At the MACE-MPA-0 (machine-learned potential) level, CuZnO2 (space group P3m1) shows a C44 of 20.52 GPa, a ν (Hill average) of 0.413, a longitudinal sound velocity v_l (polycrystalline) of 5.326 km s⁻¹, a polycrystalline transverse sound velocity of 2.045 km s⁻¹ and a Debye temperature Θ_D from the average sound velocity of 301.0 K.

At the r2SCAN level, a two-dimensional (2D) nanosheet of SnGeS2Se2 (uniaxial ε = +1% along the shortest lattice translation) shows an ionization energy of 6.24 eV.

At the PBE level, Y3TaO7 (space group Cmcm) shows a cell volume per atom of 13.4 Å3/atom. As measured, Y3TaO7 (C2221) has a volume of 13.17 Å³/atom (diffraction).

At the PBEsol level, SnGe3O8 (space group C2/m) shows a formation enthalpy of -1.58 eV/atom.

At the HSE06@PBE level, HfSSe (space group C2/m) (shear strain of +3.6% between the [010] and [100] directions) shows a calculated band gap E_g of 1.07 eV.

According to PBE, Ag3NbS4 (space group P-43m) has a compression modulus of 28 GPa.

According to HSE06, SiGe (space group P3m1) (uniaxial strain ∥ [0001]: -1%) has a calculated band gap E_g of 1.03 eV. In experiments on Si0.5Ge0.5 (alloy, amorphous), the optical gap is 1.45 eV (film, hydrogenated a-Si,Ge:H, about 50 at.% Ge, glow discharge, Tauc plot).

At the PBEsol level, HfAl (space group P-6m2) (uniaxial strain ∥ [1-100]: +2%) shows a mean transverse normal strain of -0.686 %.

At the r2SCAN level, Ba5VSn4O15 (space group Cmmm) shows a maximum local spin moment of 1.050 μ_B.

According to r2SCAN, K2FeGaF7 (space group Imma) has a maximum local spin moment of 3.710 μ_B.

At the PBEsol level, zinc germanium nitride (ZnGeN2) (space group R3m) (uniaxial strain ∥ [0001]: +1%) shows a strain energy of 0.934 meV/atom and an axial stress under uniaxial loading (tensile positive) of 2.805 GPa.

According to PBE0@PBE, Mg2ZnO3 (space group C2/m) (-3% biaxial strain in the (001) plane) has a calculated band gap E_g of 5.50 eV.

At the LDA level, Hg2STe (space group P-4m2) (uniaxial strain ∥ [001]: +1.5%) shows a cell volume per atom of 29.1 Å3/atom.

According to PBEsol, Sr3La3Ga2O10 (space group Fmm2) has a cell volume per atom of 14.3 Å3/atom.

According to r²SCAN+rVV10, Sb2Te3 (space group R-3m) (+3% biaxial strain in the (0001) plane, other dimensions held) has a calculated band gap E_g of 0.27 eV. In experiments on unstrained Sb2Te3 (R-3m), the band gap is 0.3 eV (300 K).

At the SevenNet-l3i5 (machine-learned potential) level, GaAl2B3N6 (space group P3m1) shows a frequency of the lowest Γ-point optical mode (negative values denote imaginary frequencies) of 93.54 cm^-1.

At the PBE level, Zr2NiP2 (space group P6_3/mmc) shows a magnetization M of 0.00 μ_B/atom.

According to SevenNet-0 (machine-learned potential), GeBi2S2Te2 (space group I-4m2) has a cell volume per atom of 29.1 Å3/atom.

At the PBEsol level, a two-dimensional (2D) nanosheet of Ti3SnSe8 (biaxial strain ε_∥ = -2%) shows a mean nearest-neighbor separation of 2.549 Å, a thickness d from the bottommost to the topmost atom of 3.190 Å, a minimum first-shell distance around Ti of 2.535 Å and a maximum first-shell Ti–neighbour separation r_max of 2.540 Å.

According to PBEsol, Ba3SrSi8 (space group R32) (+1.6% (11-20) biaxial strain) has a c-axis length of 11.70 Å, a crystal density of 4.053 g/cc, a mean nearest-neighbor separation of 2.718 Å, a minimum first-shell distance around Sr of 3.263 Å, a maximum first-shell Sr–neighbour separation r_max of 3.372 Å and a relative change in the (11-20) interplanar spacing of -0.892 %.

At the r2SCAN level, SrVF6 (space group Cmme) shows a magnetization M of 0.12 μ_B/atom.

At the AM05 level, TlGaSeTe (space group P4/mbm) (remark: doubtful: it includes the strain energy of another functional's geometry) shows an energy per atom referenced to the Fmmm atomic arrangement of -3.017 meV/atom.

According to r²SCAN+SOC, YPtSb (space group F-43m) (remark: without LO-TO splitting) has a maximum zone-center phonon frequency (no LO-TO splitting) of 185 cm^-1.

According to HSE06@PBE, hexagonal gallium nitride ([0001] axis strained by +2%, remaining dimensions unchanged) has a calculated min. direct gap of 2.963 eV. Experiment gives unstrained GaN (2H, P63mc) a band gap of 3.5 eV (2 K, gap at Gamma).